DFT results

Task: estimate the r²SCAN+D3(BJ) result for AlIn3Se4 (aluminum indium selenide) in P1, triclinic.
Answer: atomic volume 26 Å³ per atom

Task: estimate the PBE result for K4Li2AsP in Amm2.
Answer: atomic volume 30 Å³ per atom

Task: estimate the r2SCAN result for Ti2BC in P21/m, monoclinic.
Answer: atomic volume 11 Å³ per atom

Task: estimate the LDA result for ZnSiPAs in R3m.
Answer: atomic volume 20 Å³ per atom

Task: estimate the PBEsol result for NaYBi intermetallic in I4/mmm, tetragonal.
Answer: atomic volume 32 Å³ per atom

Task: estimate the r2SCAN result for TaAsO in P21/c, monoclinic.
Answer: atomic volume 16 Å³ per atom

Q: What does GFN1-xTB (tight binding) give for PbSi2N4 in Pm, monoclinic?
A: The atomic volume is 13 Å³ per atom.

Task: estimate the MACE-MPA-0 (machine-learned potential) result for TaNbC2 (tantalum niobium carbide) in Pm, monoclinic.
Answer: atomic volume 12 Å³ per atom

Q: What does revPBE+D3(BJ) give for Ca4BiSbO in I4mm, tetragonal?
A: The atomic volume is 25 Å³ per atom.

Q: What does revPBE+D3(BJ) give for Se2S in C2, monoclinic?
A: The atomic volume is 23 Å³ per atom.

Task: estimate the PBEsol result for Pt2Mo-type VNi2 in Immm, orthorhombic.
Answer: atomic volume 11 Å³ per atom
As measured, it has a volume of 11.57 Å³/atom (diffraction).

Task: estimate the MACE-MPA-0 (machine-learned potential) result for SrCaTi2O6 (strontium calcium titanium oxide) in I-42m, tetragonal.
Answer: atomic volume 12 Å³ per atom

Q: What does LDA give for Li2LuCl5 (lithium lutetium chloride) in I4/m, tetragonal?
A: The atomic volume is 21 Å³ per atom.

Task: estimate the PBEsol result for InGaAl3B3N8 in Pm.
Answer: atomic volume 9 Å³ per atom

Q: What does PBEsol give for TiTaSi4 (titanium tantalum silicide) in P2/c, monoclinic?
A: The atomic volume is 14 Å³ per atom.

Q: What does PET-MAD-S 1.6 (machine-learned potential) give for Ga2Al2SbAs3 in P3m1?
A: The atomic volume is 24 Å³ per atom.

Q: What does PET-OMat-S (machine-learned potential) give for Nb2WV3C3 (niobium tungsten vanadium carbide) in R3, rhombohedral?
A: The atomic volume is 12 Å³ per atom.

Task: estimate the PBE result for KCdCl3 in Pnma.
Answer: atomic volume 27 Å³ per atom

Task: estimate the PBEsol result for AlBN2 in P3m1, trigonal.
Answer: atomic volume 8 Å³ per atom

Q: What does PBE give for Y3TiO6 (yttrium titanium oxide) in R3, rhombohedral?
A: The atomic volume is 14 Å³ per atom.

Task: estimate the LDA result for TiSnPt2S2Se6 in Cm.
Answer: atomic volume 21 Å³ per atom

Task: estimate the PBE result for TaW2 intermetallic in P-3m1, trigonal.
Answer: atomic volume 17 Å³ per atom

Task: estimate the PBE result for FePtNi2 in Pmmm.
Answer: atomic volume 12 Å³ per atom

Q: What does PBEsol give for Zn2CdSn3O6 (zinc cadmium tin oxide) in Cm, monoclinic?
A: The atomic volume is 17 Å³ per atom.

Task: estimate the PBEsol result for CsCl-type GdCd in Pm-3m, cubic.
Answer: atomic volume 26 Å³ per atom

Q: What does PBEsol give for CoNiSi4 (cobalt nickel silicide) in R-3m, rhombohedral?
A: The atomic volume is 13 Å³ per atom.

Task: estimate the PBEsol result for Ca3MnO4 in C2/m.
Answer: atomic volume 13 Å³ per atom

Task: estimate the PET-OMat-S (machine-learned potential) result for CuAu-ordered Ga2SbAs.
Answer: atomic volume 27 Å³ per atom

Task: estimate the PBEsol result for Ir4Ni4Ge3Si5 in Pm, monoclinic.
Answer: atomic volume 14 Å³ per atom

Task: estimate the r2SCAN result for Ti4Ta2MoWSi8 in Amm2, orthorhombic.
Answer: atomic volume 15 Å³ per atom

Q: What does PBEsol give for Li2SiO3 in Cmc21?
A: The atomic volume is 10 Å³ per atom.
When it is measured, the volume is 9.83 Å³/atom (298 K, diffraction).

Q: What does PET-OMat-S (machine-learned potential) give for Pb4TeS3 in Pm-3m, cubic?
A: The atomic volume is 29 Å³ per atom.